1. B1 lead monotelluride: HSE06+D3 ΔH_f -0.44 eV/atom; vs observed: formation enthalpy -70.6 kJ/mol, or -0.366 eV per atom (at 298 K)
2. Ce2Co3Ru (space group R-3m, rhombohedral): DFT (r2SCAN) ΔH_f -0.19 eV/atom